With DFT (PBEsol), we obtain for cubic Li2Fe3Pd3Al8 (#221) a bulk modulus of 135 GPa.
With DFT (r2SCAN), we obtain for hexagonal TaNiB (#189) a bulk modulus of 287 GPa.
With r²SCAN+U, we obtain for triclinic Ni7Fe22O40 (#2) a bulk modulus of 176 GPa.
When Mn(OH)2 (P-3m1) is measured, the bulk modulus is 41 GPa (powder, neutron diffraction under pressure). Calculations on pyrochroite Mn(OH)2 (#164) with r²SCAN+U yield a bulk modulus of 50 GPa.
Calculations on NaTi(HF2)F4 (P-1) with DFT (r2SCAN) yield a bulk modulus of 14 GPa.
With DFT (r2SCAN), we obtain for Cs2BaSi4 (P213) (no spin) a bulk modulus of 22 GPa.
Calculations on trigonal Ga2Mo4O9 (#165) with r²SCAN+U yield a bulk modulus of 209 GPa.
With DFT (r2SCAN), we obtain for trigonal HgGaAsTe (#156) a bulk modulus of 51 GPa.